Simulation summary

| Formula | Symmetry | System | lab value | Theory | Remark | Result |
|---|---|---|---|---|---|---|
| FeTlNa₂O₄ | P2/m, No. 10 | - | - | AM05 | - | largest single-site spin moment (m_max) 3.865 μ_B |
| CsGeBiI₆ | P312, No. 149 | - | - | PET-OMat-S+D3(BJ) (machine-learned potential) | doubtful: it relaxed to a cell whose proportions differ from the given one's by over 8% | E_form -0.9 eV atom⁻¹ |
| Rh₃Ag₂Co₂ | Cm, No. 8 | - | - | PBEsol+DMFT | - | largest persistent d-electron local moment in the paramagnet 1.258 μ_B; highest instantaneous on-site magnetic moment of the d electrons 1.781 μ_B; m*/m_band 2.420 |
| Sn₄TaS₈Se₂ | P3m1, No. 156 | - | - | rev-vdW-DF2 | - | E_form -0.6 eV atom⁻¹ |
| Fe₄MnV₅ | P4/mmm, No. 123 | +1.5% (001) biaxial strain | - | PBEsol+DMFT | - | largest persistent d-electron local moment in the paramagnet 0.719 μ_B; highest instantaneous on-site magnetic moment of the d electrons 1.880 μ_B; m*/m_band 1.752 |
| Co₇Fe₂Mn₅ | P4/mmm, No. 123 | - | - | hybrid DFT (HSE06) | doubtful: the cell isn't fully relaxed | cell volume per atom 13 A^3/atom |
| CoFeSi | Pnma, No. 62 | - | - | hybrid DFT (HSE06) | - | average DOS within approximately ±0.4 eV of the Fermi level 0.320 states/eV per atom; spin polarisation of the electronic states near the Fermi level -37.16 %; largest single-site spin moment (m_max) 2.847 μ_B |
| NbZrHf₂S₈ | P3m1, No. 156 | +1.6% [1-100] uniaxial strain, lateral dimensions fixed | - | optB88-vdW | - | average DOS within approximately ±0.4 eV of the Fermi level 0.240 states/eV per atom |
| AuCdSb | P6₃mc, No. 186 | - | - | WC | - | average DOS within approximately ±0.2 eV of the Fermi level 0.364 states/eV per atom |
| Pb₃GeO₅ | P-43m, No. 215 | - | Pb3GeO5 (P21): volume = 16.69 Å³/atom (diffraction) | rSCAN | - | cell volume per atom 17 A^3/atom |
| Y2C3 | I-43d | - | - | DFT (r2SCAN) | - | cell volume per atom 14 A^3/atom |
| Cu₃CoSc₄ | P4/mmm, No. 123 | - | - | vdW-DF-cx | - | magnetic moment 0.0 μB/atom |
| lithium arsenate (Li₃AsO₄) | P-43n, No. 218 | - | - | DFT (r2SCAN) | - | cell volume per atom 10 A^3/atom |
| Ga₂AgCuW₄ | Pm, No. 6 | +3% (001) biaxial strain | - | SevenNet-0 (machine-learned potential) | doubtful: it relaxed to a cell whose proportions differ from the given one's by over 8% | cell volume per atom 16 A^3/atom |
| AgCu3Al3 | I4mm | - | - | AM05 | doubtful: it includes the strain energy of another functional's geometry | E_form -0.1 eV atom⁻¹ |
| Zn₂Pt₂Sc | P4/mmm, No. 123 | fixed LaPt₂Zn₂ cell | - | DFT-PBEsol | - | mean nearest-neighbour distance 2.688 Å; average Sc-site bond length (16 nearest neighbors) 3.338 Å |
| A15 IrCr₃ | - | pressurized to 5 GPa | - | optB88-vdW | - | average DOS within approximately ±0.2 eV of the Fermi level 1.466 states/eV per atom |
| CuAuPt₄Co₂ | P4mm, No. 99 | +1.5% (110) biaxial strain | - | DFT (r2SCAN) | - | magnetic moment 0.7 μB/atom |
| Ru₂W₃Ta₃ | Immm, No. 71 | - | - | DFT (r2SCAN) | - | average DOS within approximately ±0.2 eV of the Fermi level 0.965 states/eV per atom |
| Fe3Ge2 | R-3m | spins up-up-down | - | DFT (LDA) | - | average DOS within approximately ±0.2 eV of the Fermi level 1.513 states/eV per atom; spin polarisation of the electronic states near the Fermi level 1.42 %; largest single-site spin moment (m_max) 1.487 μ_B; relative energy ΔE (FM start = 0) 163.9 meV per Fe atom |
| AlIr₂Ca₂ | Immm, No. 71 | -1.5% axial strain in the [001] direction | - | DFT (r2SCAN) | - | first-shell Ir bond distance (max.) 2.611 Å; strain averaged over the two transverse directions 0.295 % |
| silica (SiO₂) | Cc, No. 9 | -0.75% (001) biaxial strain | - | DFT (r2SCAN) | doubtful | hole conductivity effective mass (directional harmonic mean) 2.440 mₑ |
| SnGeBi₄Te₈ | C2/m, No. 12 | - | - | SCAN | doubtful: it includes the strain energy of another functional's geometry | E_form -0.1 eV atom⁻¹ |
| ordered Cd₀.₂₅Zn₀.₇₅Pt | I4/mmm, No. 139 | - | - | DFT-PBEsol | - | cell volume per atom 15 A^3/atom |
| Ba₇Sb₃N₂ | I4/mmm, No. 139 | - | - | SG4 | - | cell volume per atom 34 A^3/atom |
| HfTi2SiO8 | Pmmn | on the lattice of HfSn2SiO8 | - | DFT (r2SCAN) | - | calculated bandgap energy 1.9 eV |
| YbSb₂O₄I | P4/mmm, No. 123 | - | - | DFT (r2SCAN) | doubtful: two programs disagree under PBEsol | average DOS within approximately ±0.2 eV of the Fermi level 0.309 states/eV per atom |
| LiZrRhPb | F-43m | - | - | hybrid DFT (HSE06) | - | cell volume per atom 17 A^3/atom |
| Ti3Si | Fm-3m | - | - | DFT (LDA) | - | average electron speed at the Fermi level 1.898 10⁵ m/s |
| Ti2MnIn | P4/mmm | at 2 GPa | - | DFT-PBEsol | - | average DOS within approximately ±0.2 eV of the Fermi level 0.482 states/eV per atom; average electron speed at the Fermi level 2.528 10⁵ m/s |
| Sr₅Se₂S₂Te | Immm, No. 71 | - | - | hybrid DFT (HSE06) | - | D_calc 4.236 g/cc; mean nearest-neighbour distance 3.074 Å; a 4.422 Å; unit-cell parameter b 6.301 Å; unit cell dimension c 22.16 Å; average Sr-site bond length (6 nearest neighbors) 3.139 Å |
| Sr₂AsCl | R-3m, No. 166 | - | - | HISS | - | calculated direct band gap 2.298 eV; hole conductivity effective mass (directional harmonic mean) 0.700 mₑ; Hill-averaged shear modulus G_H 18.30 GPa; VRH-averaged elastic modulus E 45.73 GPa; elastic constant C11 65.96 GPa; elastic constant C12 20.64 GPa |